PBE+U predicts that Sr3FeNiO6 [R-3c, rhombohedral] has a maximum local spin moment of 4.230 Bohr magnetons.
HSE predicts that an atomically thin sheet of HfVSe2Te2 has a maximum local spin moment of 1.872 Bohr magnetons.
TPSS gives HfVTi2O8 [Cmmm, orthorhombic] a maximum local spin moment of 0.047 Bohr magnetons.
PBE+U predicts that EuZn3Sn8 [I4_1/amd, tetragonal] has a maximum local spin moment of 6.770 Bohr magnetons.
GGA-PBE gives Cr2Fe6P3 [Pmmn, orthorhombic] a maximum local spin moment of 2.060 Bohr magnetons.
GGA-PBE predicts that Fe3InO6 [R3, rhombohedral] (lattice fixed to that of Fe3GaO6) has a maximum local spin moment of 3.739 Bohr magnetons.
Experiment gives Sr3Fe2O5 (Immm) an ordered moment of 2.76 μB (for Fe, 1.4 K, neutron powder diffraction). r²SCAN predicts that Sr3Fe2O5 [Immm, orthorhombic] has a maximum local spin moment of 3.550 Bohr magnetons.
PBE+U gives Na2NiP2O7 [C2/c, monoclinic] a maximum local spin moment of 1.790 Bohr magnetons.